Simulation summary

According to r2SCAN, CdZr$_4$ (No. 139) has a ρ$_{ab}$ (phonon-limited, 300 K) of 51.14 μΩ cm, a phonon-limited electrical resistivity ρ$_c$ at room temperature of 78.61 μΩ cm, a λ of 0.725 and an electronic mean free path at room temperature of 2.559 nm.
As measured, TiB2 (P6/mmm) has a resistivity of 9 μΩ cm (298 K) and a resistivity of 6.5 μΩ cm (single crystal, along c, 293 K). According to r2SCAN, AlB2-type TiB$_2$ (No. 191) has a ρ$_{ab}$ (phonon-limited, 300 K) of 6.297 μΩ cm, a phonon-limited electrical resistivity ρ$_c$ at room temperature of 7.951 μΩ cm, a λ of 0.119 and an electronic mean free path at room temperature of 37.02 nm.
According to PBEsol, NiLaSi$_2$ (No. 160) (at the lattice parameters of SrNiSi$_2$) has a ρ$_{ab}$ (phonon-limited, 300 K) of 35.18 μΩ cm, a phonon-limited electrical resistivity ρ$_c$ at room temperature of 60.02 μΩ cm, a λ of 0.419 and an electronic mean free path at room temperature of 4.638 nm.
At the r2SCAN level, AuY$_2$O$_2$ (No. 139) shows a ρ$_{ab}$ (phonon-limited, 300 K) of 14.01 μΩ cm, a phonon-limited electrical resistivity ρ$_c$ at room temperature of 2002 μΩ cm, a λ of 0.346 and an electronic mean free path at room temperature of 11.31 nm.
According to PBEsol, AgCu5 (P-62m) (on the lattice of AgZn5) (remark: doubtful: a control may not isolate what it is meant to, or may not be quite as described) has a ρ$_{ab}$ (phonon-limited, 300 K) of 6.441 μΩ cm, a phonon-limited electrical resistivity ρ$_c$ at room temperature of 6.438 μΩ cm, a λ of 0.339 and an electronic mean free path at room temperature of 13.88 nm.
According to PBEsol, CaCu2GaSi (I4mm) (on the lattice of CaRh2GaSi) has a ρ$_{ab}$ (phonon-limited, 300 K) of 17.39 μΩ cm, a phonon-limited electrical resistivity ρ$_c$ at room temperature of 11.36 μΩ cm, a λ of 0.466 and an electronic mean free path at room temperature of 7.483 nm.
In the lab, ZrAs (P63/mmc) shows a resistivity of 393 μΩ cm (powder, 300 K, four-lead). At the r2SCAN level, TiP-type ZrAs (No. 194) shows a ρ$_{ab}$ (phonon-limited, 300 K) of 32.00 μΩ cm, a phonon-limited electrical resistivity ρ$_c$ at room temperature of 53.05 μΩ cm, a λ of 0.249 and an electronic mean free path at room temperature of 7.684 nm.
According to r2SCAN, InTaMg$_2$ (No. 123) (at the lattice parameters of Mg$_2$HfIn) has a ρ$_{ab}$ (phonon-limited, 300 K) of 15.10 μΩ cm, a phonon-limited electrical resistivity ρ$_c$ at room temperature of 15.45 μΩ cm, a λ of 0.168 and an electronic mean free path at room temperature of 14.84 nm.
At the r2SCAN level, AlCu$_2$Ag (No. 139) shows a ρ$_{ab}$ (phonon-limited, 300 K) of 4.748 μΩ cm, a phonon-limited electrical resistivity ρ$_c$ at room temperature of 5.701 μΩ cm, a λ of 0.343 and an electronic mean free path at room temperature of 16.05 nm.
According to r2SCAN, CuMoNb$_2$ (No. 123) has a ρ$_{ab}$ (phonon-limited, 300 K) of 26.81 μΩ cm, a phonon-limited electrical resistivity ρ$_c$ at room temperature of 24.49 μΩ cm, a λ of 0.614 and an electronic mean free path at room temperature of 4.096 nm.
At the r2SCAN level, Pt3Te2 (R32) shows a ρ$_{ab}$ (phonon-limited, 300 K) of 20.60 μΩ cm, a phonon-limited electrical resistivity ρ$_c$ at room temperature of 22.72 μΩ cm, a λ of 0.264 and an electronic mean free path at room temperature of 11.31 nm.
At the PBEsol level, AgAuPdSr (No. 119) (at the lattice parameters of CaPdAuAg) shows a ρ$_{ab}$ (phonon-limited, 300 K) of 7.030 μΩ cm, a phonon-limited electrical resistivity ρ$_c$ at room temperature of 6.699 μΩ cm, a λ of 0.146 and an electronic mean free path at room temperature of 25.37 nm.
According to r2SCAN, Zr3HfCN3 (I4mm) has a ρ$_{ab}$ (phonon-limited, 300 K) of 12.36 μΩ cm, a phonon-limited electrical resistivity ρ$_c$ at room temperature of 26.13 μΩ cm, a λ of 0.538 and an electronic mean free path at room temperature of 7.275 nm.
At the r2SCAN level, WTaNb2C2 (P3m1) shows a ρ$_{ab}$ (phonon-limited, 300 K) of 21.10 μΩ cm, a phonon-limited electrical resistivity ρ$_c$ at room temperature of 18.07 μΩ cm, a λ of 0.370 and an electronic mean free path at room temperature of 8.454 nm.
According to r2SCAN, Zr$_4$C$_2$SbTe (No. 187) has a ρ$_{ab}$ (phonon-limited, 300 K) of 31.12 μΩ cm, a phonon-limited electrical resistivity ρ$_c$ at room temperature of 61.54 μΩ cm, a λ of 0.571 and an electronic mean free path at room temperature of 6.356 nm.
In the lab, unstrained HfN (NaCl type, Fm-3m) shows a resistivity of 32 μΩ cm. In the lab, unstrained HfN (fcc, Fm-3m) shows a resistivity of 33 μΩ cm. At the r2SCAN level, rock-salt HfN (Fm-3m) (+0.8% uniaxial strain along [111]) shows a ρ$_{ab}$ (phonon-limited, 300 K) of 15.98 μΩ cm, a phonon-limited electrical resistivity ρ$_c$ at room temperature of 15.60 μΩ cm, a λ of 0.964 and an electronic mean free path at room temperature of 4.289 nm.